First-principles data

thortveitite-type scandium pyrosilicate, (001) in-plane biaxial strain of +1% by DFT-PBE (remark: doubtful) → direction-averaged hole mass m_h (harmonic mean) 3.106 m_e
W4MnFeB4 in P4/m by DFT (r2SCAN) → density of states within about 0.2 eV of the Fermi energy 0.325 states/eV per atom, DOS spin polarization near E_F -12.40 %, maximum atom-resolved spin moment 2.264 Bohr magnetons
Zr3SiO8 in Amm2 by MACE-MPA-0+D3(BJ) (machine-learned potential) → mean atomic volume 11.0 Å³ per atom
In5AlSb2As4 in Pmm2 by WC (remark: doubtful: it includes the strain energy of another functional's geometry) → ΔH_f -0.18 eV per atom
Pt3Fe in C2/m by WC → density of states within about 0.2 eV of the Fermi energy 1.067 states/eV per atom, avg. Fermi velocity v_F 3.497 10⁵ m/s, DOS spin polarization near E_F -21.36 %, maximum atom-resolved spin moment 3.036 Bohr magnetons [experiment: Pt3Fe (Pm-3m): ordered moment = 3.3 μB (for Fe, neutron diffraction)]
ilmenite cadmium metatitanate in R-3 by DFT-PBEsol (remark: doubtful) → direction-averaged hole mass m_h (harmonic mean) 1.430 m_e
LuYSc2O6 in P4/mmm by DFT (r2SCAN) → conduction-band effective mass 0.55 m_e
ordered Ba0.5Sr0.5ZrO3 in P4/mmm by DFT (r2SCAN) → ΔH_f -3.62 eV per atom
LaYTi2O6 in Fm-3m by MACE-MPA-0 (machine-learned potential) → bulk modulus B_0 214 GPa
bcc elemental tantalum, (110) in-plane biaxial strain of +3% by DFT-PBEsol (remark: doubtful) → strain energy 26.35 meV per atom
In3GaSe2S2 in P3m1, +3% biaxial strain in the (0001) plane by MACE-MPA-0+D3(BJ) (machine-learned potential) → strain energy 14.46 meV per atom, average in-plane stress (tensile positive) 2.683 GPa
FeTaP2I2 in P-6m2, (0001) in-plane biaxial strain of +1.6% by PBE+D3(BJ) (remark: doubtful) → strain energy 5.084 meV per atom
AuCuGe2 in P-3m1, +2% biaxial strain in the (10-10) plane, other dimensions held by DFT-PBE → density of states within about 0.2 eV of the Fermi energy 0.377 states/eV per atom, avg. Fermi velocity v_F 9.579 10⁵ m/s, strain energy 7.997 meV per atom, average in-plane stress (tensile positive) 3.633 GPa
CuNiAlF6 in P321 by DFT (r2SCAN) → calculated band gap on the k-point mesh, which may exceed the true gap (0 if below 0.1 eV) 0.29 eV
ordered CdS0.5Se0.5 in R3m, -3% biaxial strain in (0001), no Poisson relaxation by DFT-PBEsol → ⟨d_NN⟩ 2.504 Å, shortest Cd–X distance (X in the first shell) 2.476 Å, longest Cd–X distance (X = first-shell neighbor) 2.586 Å
lead niobate (PbNb2O6) in R3 by DFT-PBE → conduction-band effective mass 4.02 m_e
SbAl2P3 in P3m1 by PET-MAD-S 1.6 (machine-learned potential) → elastic modulus C11 108.7 GPa, elastic modulus C12 46.94 GPa, elastic modulus C13 25.62 GPa, elastic modulus C33 98.25 GPa, elastic modulus C44 -32.87 GPa
WMoSe4, sheet by DFT-PBEsol → lowest zone-center optical phonon frequency (negative if imaginary) 102.7 cm-1
ZrS3 in P21/m, -2% biaxial strain in the (001) plane by DFT (LDA) → strain energy 8.248 meV per atom, average in-plane stress (tensile positive) -3.506 GPa
Pb2LaNbO6 in Pmm2, -3% [001] uniaxial strain by DFT (r2SCAN) (remark: doubtful) → direction-averaged hole mass m_h (harmonic mean) 0.945 m_e
magnesium silicon arsenide (MgSiAs2) in Pna21 by DFT-PBEsol → density 3.575 g/cm^3, ⟨d_NN⟩ 2.412 Å, cell parameter a 6.838 Å, unit cell dimension b 8.332 Å, c-axis lattice parameter 6.596 Å, average of the 4 shortest interatomic distances from the As site 2.489 Å
cubic aluminium nitride in F-43m by DFT-PBE → G_VRH 121.8 GPa, E_Hill 300.6 GPa, total energy per atom referenced to the wurtzite (B4) structure 20.80 meV per atom, Poisson's ratio ν_H in the Hill approximation 0.234, empirically predicted hardness H_V 18.39 GPa [experiment: AlN (P63mc): shear modulus = 130 GPa, Young's modulus = 300 GPa (ceramic, 95% purity, zero open porosity), Poisson's ratio = 0.25 (ceramic, 298 K), Vickers hardness = 12 GPa (ceramic, hot-pressed)]
Cr3MoN2 in Imm2 by DFT-PBEsol → density of states within about 0.2 eV of the Fermi energy 0.720 states/eV per atom
Gd2SiMoO8 in I-4, (001) in-plane biaxial strain of +1.5% by CHGNet 0.3.0 (machine-learned potential) → mean atomic volume 12.6 Å³ per atom